Computed values

perovskite FeYbO3; r²SCAN+U; lattice constant a: 5.562 Å; unit-cell parameter b: 7.579 Å; c lattice constant: 5.237 Å [observed: a = 5.557, b = 7.57, c = 5.233 Å (diffraction, on the paper's own axes)]
cubic CoSe2 (No. 205); r²SCAN; longitudinal sound velocity: 4.89 km/s; transverse sound velocity vt: 2.80 km/s
cubic AlP; B3LYP; Γ-point TO mode frequency: 432 cm^-1 [observed: zone-centre TO phonon 439.4 cm⁻¹ (zincblende, single crystal)]
Ni2HfGa (Fm-3m); B3LYP; volume per atom: 14.3 A^3/atom [observed: volume 13.81 Å³/atom (diffraction)]
chalcopyrite-type SnZnP2; PET-MAD, harmonic, on a structure that the potential relaxed and DFT didn't (remark: without LO-TO splitting); highest-frequency Γ mode without LO–TO splitting: 340 cm^-1
KGaSnSe4 (potassium gallium tin selenide) (No. 23); HSE; computed electronic band gap: 2.83 eV [observed: KGaSnSe4 (γ, cubic, Pa-3): band gap 2.1 eV]
Ba3GeS5 (No. 62); r²SCAN-L; ΔHf: -1.81 eV per atom
chalcopyrite GaCuSe2, on the r2SCAN structure; TASK; computed direct band gap: 1.07 eV [observed: band gap 1.68 eV (bulk)]
La4Cu6MnS10 (lanthanum copper manganese sulfide) (No. 2); vdW-DF2; spin magnetic moment of Mn: 4.21 μB
rock-salt NaF (Fm-3m); AM05; Γ-point TO mode frequency: 225 cm^-1 [observed: zone-centre TO phonon 239 cm⁻¹ (rock-salt, neutron scattering)]
TiFe (Pm-3m); r²SCAN; volume per atom: 12.7 A^3/atom [observed: volume 13.18 Å³/atom (diffraction)]
Rb3Ti3O20P5 (No. 29); GGA-PBEsol; lattice constant a: 18.384 Å; c lattice constant: 14.860 Å [observed: a = 18.297, b = 6.304, c = 14.794 Å (orthorhombic, single crystal, 296.15 K, single-crystal XRD, on the paper's own axes)]
Ba4Ag3Ge20 (barium silver germanide) (No. 223); RPBE; lattice constant a: 11.129 Å [observed: a = 10.847 Å (clathrate type I, 298 K)]
LiMgVO4 (lithium magnesium vanadium oxide) (No. 63), on the r2SCAN+D4 structure; r²SCAN; high-frequency dielectric constant: 3.42
α-SnSe; r²SCAN+D4; volume per atom: 28.0 A^3/atom [observed: SnSe (Fm-3m): volume 27.27 Å³/atom (diffraction)]
Cs2SO4 (Pnma); optB88-vdW (remark: without LO-TO splitting); highest-frequency Γ mode without LO–TO splitting: 1073 cm^-1
rock-salt ZrN (Fm-3m); GGA-PBE; volume per atom: 12.1 A^3/atom [observed: volume 11.99 Å³/atom (diffraction)]
InTlP2Se6 (No. 2); BLYP (remark: it relaxed far from the starting structure); ΔHf: -0.28 eV per atom
strontianite (SrCO3) (No. 62); HSE; computed direct band gap: 6.49 eV
CoNb2O6 (Pbcn); B3LYP; computed electronic band gap: 3.99 eV
La3Si2 (lanthanum silicide) (No. 127); HSE06+D3; ΔHf: -0.77 eV per atom
CoTiO3 (cobalt titanium oxide) (No. 148); r²SCAN+rVV10 (remark: with HSE06's ε∞); frequency of the highest optical mode at Γ with LO–TO splitting: 781 cm^-1
rocksalt SrO (No. 225), on the r2SCAN structure; QSGW with the vertex; computed electronic band gap: 6.53 eV [observed: band gap 6.0 eV]
monoclinic CuO (C2/c); revTPSS (remark: in its own antiferromagnetic order); magnetic moment: 0.00 μB per atom